DFT results

hexagonal VSn2 (P6_422) was studied in DFT (PBEsol), where its magnetic moment equals 0.14 μB/atom.

trigonal HfPt2O6 (P-31m) was studied in HISS, where its calculated electronic band gap equals 4.20 eV.

orthorhombic BaAg2VSe4 (I222) was studied in SevenNet-l3i5 (machine-learned potential), where its highest zone-center phonon frequency of the computed cell equals 318.1 cm-1.

Mn4Ru4Rh4Si3Ge (P-43m) was studied in DFT (PBEsol), where its formation energy from the elements equals -0.47 eV atom⁻¹.

Within rev-vdW-DF2, triclinic Hf2TiSSe5 (P1) is found to have an average volume per atom of 23.3 Å³/atom.

Within N12, Ge substituting for V in Mg3V2O8 (Cmce) (1 in 4) is found to have a total spin magnetic moment of the cell of 1 μ_B and a maximum site-projected spin moment of 0.284 μ_B.

Within HSE06 hybrid DFT, the (11-20) surface of CaTiSb2 (R3m) (6.0 Å film) (remark: doubtful: this k-mesh is coarse for a metal) is found to have an electron affinity χ of 3.09 eV.

Within HSE12, an As-for-Si substitution (As_Si) (3-fold site) in monoclinic Hf2Ni2Si3 (P2_1/m) (1 in every 12 substituted) is found to have a DOS within ~0.4 eV of E_F of 0.246 states/eV per atom.

Within vdW-DF2, a neutral vacant Sn site (Vac_Sn) (site 1 of 3) in monoclinic ordered Sn0.5Ge0.5Te (C2) (36-site supercell, all Δμ = 0 relative to the elemental phases) (remark: doubtful: it includes the strain energy of another functional's geometry) is found to have an E_form of 0.44 eV.

A neutral Na-on-Mn antisite in Na2MnSnSe4 (P-4) (32-atom cell, from the pure elements) was studied in rMS-RPBEl (remark: doubtful: it includes the strain energy of another functional's geometry), where its E_form equals 0.20 eV.

orthorhombic ordered AlAs0.5Sb0.5 (Pmc2_1) was studied in DFT-LDA, where its formation energy from the elements equals -0.29 eV atom⁻¹.

As measured, Mn3N2 (I4/mmm) has an ordered moment of 3.4 μB (for Mn, 11 K, neutron powder diffraction). Within HSE06 hybrid DFT, tetragonal Mn3N2 (I4/mmm) is found to have a maximum site-projected spin moment of 3.491 μ_B.